CuF$_8$W (space group No. 2)
functional: r2SCAN+rVV10
calculated density: 5.05 g/cc
decomposition energy (negative if stable): 56 meV atom⁻¹
atomization energy per atom: 4.50 eV/atom

BaK$_3$Te$_7$Y$_3$ (space group No. 156), reaction: release_Te
functional: the RPA on a reaction (on r2SCAN's orbitals)
energy needed to release solid Te (RPA): 3.02 eV per Te atom

Nb$_2$O$_5$ (space group No. 20)
functional: r2SCAN+rVV10
total magnetic moment per atom: 0.00 μ_B/atom

Al$_2$STe$_2$ (space group No. 14)
functional: r2SCAN+rVV10
volume: 30.8 Å3/atom

beta-TeO2 (space group Pbca)
functional: HSE
theoretical electronic band gap: 3.29 eV
measured: optical gap 3.7 eV (optical absorption)

F$_7$IrTe (space group No. 13)
functional: r2SCAN+rVV10
total magnetic moment per atom: 0.00 μ_B/atom

La2SiN2S2 (space group P21/c)
functional: r2SCAN+rVV10
theoretical smallest valence-to-conduction band separation at the same k-point: 0.17 eV

BiCdLi (space group No. 216)
functional: r2SCAN+rVV10
volume: 25.9 Å3/atom

LiN$_2$P (space group No. 33)
functional: r²SCAN
calculated density: 2.94 g/cc
decomposition energy (negative if stable): -213 meV atom⁻¹
atomization energy per atom: 4.60 eV/atom

NiO$_7$P$_2$Sr (space group No. 14)
functional: r2SCAN+U
remark: the magnetic order is undecided
maximum local magnetic moment: 1.71 Bohr magnetons
spontaneous magnetization: 0.00 T
ferromagnetic stabilization energy relative to the lowest competing magnetic order: -1 meV per magnetic atom

Fe$_3$Hf$_2$LiO$_{12}$V$_2$ (space group No. 146)
functional: r2SCAN+U
theoretical smallest valence-to-conduction band separation at the same k-point: 0.48 eV

Ag$_2$RhSe$_5$Si (space group No. 11)
functional: r2SCAN+rVV10
volume: 22.9 Å3/atom